compound & space group & case & theory & remark & result & lab value \\
\hline
ZrTiZnGa(100) & I$\bar{4}$m2, tetragonal & 6.2 Å thick layer & PBEsol & - & surface energy 1.78 J/m² & - \\
BaBiS$_{2}$F(100) & P4/nmm, tetragonal & 10.3 Å thick layer & HISS & doubtful: it includes the strain energy of another functional's geometry & surface energy 0.56 J/m² & - \\
NiCu$_{2}$Zn$_{3}$ & P$\bar{3}$m1, trigonal & - & LDA & - & density of states within about 0.4 eV of the Fermi level 0.348 states/eV per atom & - \\
Sc$_{2}$Ir$_{6}$B(111) & Fm$\bar{3}$m, cubic & 13.8 Å thick layer & HSE12s & - & work function 5.16 eV & - \\
Ti5NbRu6 & Immm & neutral N interstitial, 24-atom cell & HISS & - & density of states within about 0.4 eV of the Fermi level 0.190 states/eV per atom & - \\
quadruple perovskite YCr$_{4}$Cu$_{3}$O$_{12}$ & - & - & HSE06 & doubtful & largest spin moment on one atom 2.281 μB & - \\
As$_{2}$O$_{3}$ & P2$_{1}$, monoclinic & - & LDA & doubtful: it includes the strain energy of another functional's geometry & energy of formation -1.43 eV per atom & As2O3 (phase not stated): formation enthalpy -154.1 kcal/mol (298 K) \\
K$_{4}$Ag$_{3}$AuC$_{8}$ & Fmmm, orthorhombic & - & r²SCAN & - & mean electron mass 0.35 electron masses & - \\
V3Se2S2 & Cm & - & MS-PBEl & doubtful: it includes the strain energy of another functional's geometry & energy of mixing from V3Se4 and V3S4 in the C2/m structure -38.78 meV/atom & - \\
CsNa2TaS4 & I-42m & - & RS-DDH & - & computed widest gap near the Fermi level 4.498 eV; computed gap between filled and empty levels 4.498 eV & - \\
MgZnO$_{2}$(100) & Pmma, orthorhombic & 14.8 Å thick layer & r²SCAN & - & computed smallest direct gap 3.100 eV & MgZnO2 (alloy, P63mc): band gap 4.5 eV (film) \\
NaCl-type UN & - & - & MS-B86bl & - & volume 14.0 Å³ per atom & volume 14.62 Å³/atom (diffraction) \\